Ga3As2N, 2D form by PBEsol -> calculated smallest direct gap 0.255 eV
CaAl2HfO6 (#44), uniaxially strained by +1.2% along [100] by PBEsol -> a-axis lattice constant 5.272 Å, cell parameter along the b axis 7.376 Å, unit-cell edge length c 5.118 Å, crystal density 6.149 g/cm³, mean nearest-neighbour distance 1.935 Å, minimum first-shell distance around Hf 2.045 Å
MnTi2As2O10 (P21/c) by PBE+U -> a-axis lattice constant 7.618 Å, cell parameter along the b axis 7.832 Å, unit-cell edge length c 7.666 Å, interaxial angle β in the conventional cell 118.7 degrees
CsCl-type VMn by PBEsol -> crystal density 7.702 g/cm³, mean nearest-neighbour distance 2.457 Å, a-axis lattice constant 2.837 Å, ⟨d⟩ from the Mn site to its 8 NNs 2.457 Å; vs experimental value: a = 2.904 Å (powder, X-ray Debye-Scherrer)